Calculated properties

Formula  Symmetry  Case  Theory  Calculated minimum vertical band gap [eV]  measured
tetragonal K₂Na₃Cl₅  I4/mmm  -  PBE+D3  4.973  -
orthorhombic Ta₂O₅  Cmmm  -  HSE06@PBE  4.597  Ta2O5 (Amm2): band gap 4.0 eV (powder, diffuse reflectance)
α-GeSe  Pnma  free-standing 2D crystal, 1L  HSE06@PBE  1.519  GeSe (Pnma): smallest direct gap 1.52 eV (nanostructure, 4 layers, diffuse reflectance)
marcasite-type OsP2  Pnnm  (010) surface, 5.9 Å film  DFT-HSE06  1.164  -
cristobalite SiO₂  P4₁2₁2  (101) surface plane, film 8.0 angstroms in thickness  HSE06@PBE  7.392  bulk SiO2 (P42/mnm): optical gap 8.75 eV (single crystal, 290 K, optical absorption threshold)
monoclinic CdZnSe₂  Cm  (010) surface plane, film 8.3 angstroms in thickness  DFT-HSE06  2.768  bulk CdZnSe2 (alloy, F-43m): band gap 2.1 eV (experimental value quoted from Adachi's 2009 compilation)
GaSb  -  (110) film, about 11 Å thick, with As for the outermost Sb  PBE0@PBE  1.523  -
orthorhombic In₂AlAs₃  Imm2  (100) surface plane, film 8.4 angstroms in thickness  PBE+D3(BJ)  1.190  -
rhombohedral Bi2Se3  R-3m  sheet, 1 layer  HSE06@PBE  1.754  Bi2Se3 (tetradymite-type, 6 quintuple layers, R-3m): optical gap 0.5 eV (few layers, film, 6 layers, optical absorption)
vacancy-ordered double perovskite Cs2PbCl6  Fm-3m  (111) surface, 6.3 Å film  PBE0@PBE  3.531  -
tetragonal ScTaO₄  I4₁md  (110) surface plane, film 9.5 angstroms in thickness  DFT-PBEsol  3.714  -
rhombohedral ScGeBiTe₄  R3m  free-standing 2D crystal, 1L  HSEsol  1.253  -
ScAlN2  P3m1  -  DFT-PBE  3.218  -
rock-salt ZnO  Fm3̄m  (001) surface plane, film 4.3 angstroms in thickness  HSE06@PBE  3.772  bulk ZnO (wurtzite, P63mc): band gap 3.37 eV (bulk)
trigonal AsSbCl₃I₃  P3  free-standing 2D crystal, 2L  r2SCAN+D3(BJ)  2.834  -
trigonal Al₃BiAsSb  P3m1  (112̄0) surface plane, film 4.3 angstroms in thickness  DFT (LDA)  1.609  -